K2ZnCdSTe2 (Cm)
functional: N12-SX
theoretical energy gap: 2.42 eV

trigonal CdZn7S6Se2 (P3m1, No. 156)
functional: PET-OMAD-S (machine-learned potential)
GH: 29.57 GPa
Young's modulus (Voigt–Reuss–Hill average): 77.78 GPa
elastic constant C11: 110.9 GPa
elastic constant C12: 53.33 GPa
elastic constant C13: 42.47 GPa
elastic constant C33: 132.4 GPa

monoclinic LuS2 (lutetium sulfide) (C2/m, No. 12)
functional: GGA-PBEsol
ε(0): 12.2

Pb4S2SeTe (Cm)
functional: optB88-vdW
remark: doubtful: it relaxed to a cell whose proportions differ from the given one's by over 8%; without LO-TO splitting
highest optical phonon frequency at Γ: 191 cm-1

tetragonal Ir-Pt-Al compound IrPtAl2 (P4/mmm, No. 123)
functional: optB88-vdW
K0: 208 GPa

rhombohedral MgAl2GeO6 (R3, No. 146)
functional: rigid-ion Morse (force field)
mean atomic volume: 9.1 Å³/atom

cubic Be4TeO7 (F-43m, No. 216)
functional: B1WC
theoretical direct gap Eg,dir: 3.222 eV

hexagonal SrSb (strontium antimonide) (P6_3/mmc, No. 194), constrained to the CaSb lattice
functional: LDA
remark: doubtful
electronic density of states near the Fermi level (within about 0.2 eV): 0.387 states/eV per atom
average electron speed at the Fermi level: 5.625 10⁵ m/s

Sc2Hf3N4 (P-3m1)
functional: HSE
electronic density of states near the Fermi level (within about 0.2 eV): 0.218 states/eV per atom

rhombohedral Ag-Pd compound Ag5Pd (R32, No. 155)
functional: GGA-PBEsol
E_form: -0.02 eV per atom

IrSF (P3m1), at 6 GPa
functional: HSE06+D3
ΔV/V0: -10.55 %

NaRuF6 (R-3)
functional: HISS
remark: doubtful: it relaxed to a cell whose proportions differ from the given one's by over 8%
theoretical energy gap: 4.96 eV

B2 PdCu
functional: WC
E_form: -0.09 eV per atom
experimental value: formation enthalpy = -25.3 kJ/mol

monoclinic Rb2InGaS4 (rubidium indium gallium sulfide) (P2/m, No. 10)
functional: GGA-PBEsol
K0: 50 GPa

LuRhPtAu (Pmmm)
functional: LDA
electronic density of states near the Fermi level (within about 0.2 eV): 0.805 states/eV per atom
average electron speed at the Fermi level: 3.281 10⁵ m/s

K3Sc3Se2STe3 (Cm), -0.8% uniaxial strain along [100]
functional: GGA-PBEsol
remark: doubtful
average ε∞: 8.046
isotropically averaged refractive index n(λ → ∞): 2.837